Simulation summary

Formula & Symmetry & experimental value & Method & Volume [Å³ per atom] \\
\hline
rhombohedral PrK3S3 & R3c, No. 161 & - & DFT (r2SCAN) & 28.0 \\
rhombohedral MnSnF$_{6}$ & R$\bar{3}$ & volume = 14.93 Å³/atom (diffraction) & r²SCAN+U & 14.5 \\
Li3Cr2SiF12 & Fddd & - & r²SCAN+U & 11.3 \\
LiLaGe & P-62m & - & DFT (r2SCAN) & 23.9 \\